compound & symmetry & case & method & remark & result & observed \\
\hline
ScGaO3 & R32 & +2% biaxial strain in the (0001) plane & CHGNet 0.3.0 (machine-learned potential) & - & volume 11.2 Å³ per atom & - \\
hexagonal SrLi9Co2 & P6/mmm & - & GGA-PBEsol & doubtful & density of states within about 0.4 eV of the Fermi level 0.803 states/eV per atom & - \\
monoclinic AuCu5Sn6 & C2/m & - & SevenNet-l3i5 (machine-learned potential) & - & volume 20.1 Å³ per atom & - \\
HfSi2O6 & C2 & - & GGA-PBEsol & - & volume 15.5 Å³ per atom & - \\
cubic HgI & Fm-3m & - & rev-vdW-DF2 & - & formation energy -0.32 eV per atom & Hg2I2 (I4/mmm): formation enthalpy = -121.34 kJ/mol (298 K) \\
tetragonal SrTi2SnO6 & P4/mmm & - & GGA-PBEsol & without LO-TO splitting & highest zone-center phonon frequency 730 cm⁻¹ & - \\
trigonal Ag5Pb2O6 & P-31m & sheared by +2.25% between the [0001] and [11-20] axes & r²SCAN & - & density of states within about 0.4 eV of the Fermi level 0.097 states/eV per atom; energy relative to the unstrained cell 0.234 meV/atom; shear stress 0.200 GPa & - \\
cubic Ni & Fm-3m & AFM, alternating (111) planes & GGA-PBE & - & largest spin moment on one atom 0.269 μB; energy relative to the ferromagnetic start 52.79 meV per Ni atom & Ni (Fm-3m): ordered moment = 0.62 μB (for Ni, neutron scattering) \\
orthorhombic MgZn2Se3 & Imm2 & - & LAK & doubtful: it includes the strain energy of another functional's geometry & formation energy -1.06 eV per atom & - \\
tetragonal Cd2SSe & P-4m2 & P-4m2 site ordering, fraction of unlike pairs = 67% & LDA & - & energy relative to the I212121 order 1.933 meV/atom & - \\
tetragonal Ti5AlI2 & I4/mmm & - & PBE+D3(BJ) & doubtful: the average over energy may be far from the value at the Fermi level itself, and can even change the other way & density of states within about 0.2 eV of the Fermi level 1.014 states/eV per atom & - \\
monoclinic Na2PbO2 & C2/c & - & SevenNet-l3i5 (machine-learned potential) & without LO-TO splitting & highest zone-center phonon frequency 490 cm⁻¹ & - \\
rhombohedral Zn2HfSnO6 & R3 & biaxial ε_∥ = +0.8%, (10-10) plane & MACE-MPA-0 (machine-learned potential) & - & energy relative to the unstrained cell 1.155 meV/atom; mean in-plane stress, positive in tension 1.976 GPa & - \\
cubic TaN & - & - & PET-OMAD-S (machine-learned potential) & - & shear modulus (Hill average) 152.6 GPa; Young's modulus (Hill average) 402.9 GPa; elastic constant C11 729.1 GPa; elastic constant C12 195.8 GPa; elastic constant C44 103.1 GPa; Poisson's ratio (Hill average) 0.320 & TaN (hexagonal): Young's modulus = 590 GPa \\
HfTiSe4 & Pm & - & r²SCAN & doubtful: it includes the strain energy of another functional's geometry & energy relative to the P21/m order with 50% unlike pairs -1.816 meV/atom & - \\
hexagonal close-packed W & - & - & GGA-PBE & doubtful: the cell is unstable against strain in DFT & elastic constant C11 30.24 GPa; elastic constant C12 744.1 GPa; elastic constant C13 142.7 GPa; elastic constant C33 443.4 GPa; elastic constant C44 -44.86 GPa & - \\